Computed values

Calculations on L12 TiAl3 (Pm-3m) (-1% uniaxial strain along [110]) with mBEEF yield a volume of 15.3 Å³ per atom.
With DFT (r2SCAN), we obtain for MnO4V (Pmc21, orthorhombic) a volume of 10.4 Å³ per atom.
Calculations on GaPt2Zr (P42/mmc, tetragonal) with DFT-PBEsol yield a volume of 16.4 Å³ per atom.
With MACE-MPA-0 (machine-learned potential), we obtain for Zn3SeTe2 (C2/c) a volume of 23.1 Å³ per atom.
Calculations on Al4AsPSb2 (Amm2, orthorhombic) (at 1 GPa) with hybrid DFT (HSE06) yield a volume of 24.9 Å³ per atom.
Calculations on La3FeO6 (Cmc21) with PBE+U yield a volume of 16.1 Å³ per atom.
With DFT (r2SCAN), we obtain for CaCdCu4O6 (Pmm2, orthorhombic) a volume of 12.0 Å³ per atom.
Calculations on Pt4Si3Sr2 (I-4m2, tetragonal) with LAK yield a volume of 20.0 Å³ per atom.
Calculations on montroydite (HgO) (Pnma, orthorhombic) with PET-OMat-S+D3(BJ) (machine-learned potential) yield a volume of 16.9 Å³ per atom. As measured, it has a volume of 16.07 Å³/atom (diffraction).
With SevenNet-0 (machine-learned potential), we obtain for MgN2Ti (R-3m, rhombohedral) a volume of 10.0 Å³ per atom.
Calculations on AgFPbSe (P4/nmm, tetragonal) (+1% (001) biaxial strain) with hybrid DFT (HSE06) yield a volume of 20.6 Å³ per atom.
Calculations on Ag6Co2Ti3Zr5 (I4mm, tetragonal) (at 10 GPa) with PET-OMat-S (machine-learned potential) yield a volume of 16.6 Å³ per atom.